Mg2Pd3Au4 in C2/m / r2SCAN / K_0 138 GPa
V2Rh9Al in P4/mmm / r2SCAN / K_0 262 GPa
PdCuZn2 in P4/mmm / r2SCAN / K_0 146 GPa
pyroxene CaNiGe2O6 / r2SCAN+U / K_0 114 GPa
ordered CaAu2Ga0.5Al1.5 in P-4m2 / r2SCAN / K_0 88 GPa
ruthenium dioxide in P42/mnm / r2SCAN / K_0 265 GPa; vs experimental value: bulk modulus = 270 GPa (rutile, isothermal)
Ag2InAlTe4 in I-4 / r2SCAN+rVV10 / K_0 47 GPa
Heusler Ni2TiSn / r2SCAN / K_0 173 GPa
Y2RuIrGe2 in Pmc21 / r2SCAN / K_0 137 GPa
NdCoSi3 in I4mm / r2SCAN / K_0 126 GPa
CuAg2ZnGa in Imm2 / r2SCAN / K_0 103 GPa
Ba3FeN3 in P63/m / r2SCAN / K_0 38 GPa
SrPd4Au2 in I4/mmm / r2SCAN / K_0 124 GPa
palladium thiophosphate in P-3m1 / r2SCAN+rVV10 / K_0 19 GPa; vs experimental value: bulk modulus = 17 GPa (powder, synchrotron XRD in a diamond anvil cell)
Pd3AuB in Amm2 / r2SCAN / K_0 169 GPa
Ca2GeN2 in P42/mbc / r2SCAN / K_0 86 GPa
CoPt2 in I4/mmm / r2SCAN / K_0 240 GPa
Y4Zn2S in C2/m / r2SCAN / K_0 65 GPa
K2PrCl5 in Pnma / r2SCAN+rVV10 / K_0 24 GPa
η-Nb3Fe3N in Fd-3m / r2SCAN / K_0 217 GPa
YZr2 in Cmcm / r2SCAN / K_0 66 GPa
Hf5Te4 in I4/m / r2SCAN / K_0 83 GPa
Sc6BS5 in C2/m / r2SCAN / K_0 102 GPa
C6H11N7O4 in P-1 / r2SCAN+rVV10 / K_0 27 GPa